compound; space group; theory; result; lab value
AgGaO2; P-4m2; r²SCAN; bulk modulus 120 GPa; AgGaO2 (delafossite, R-3m): bulk modulus = 172 GPa (powder, high-pressure X-ray diffraction)
NaLaOTe; P4/nmm; r2SCAN+rVV10; bulk modulus 56 GPa; -
Al2Te3; Cc; r²SCAN; "shear modulus 18 GPa; Young's modulus 43 GPa"; -
Rb5Na2Ag8V5O20; I-4, No. 82; r2SCAN+rVV10; net moment 0.00 μB per atom; -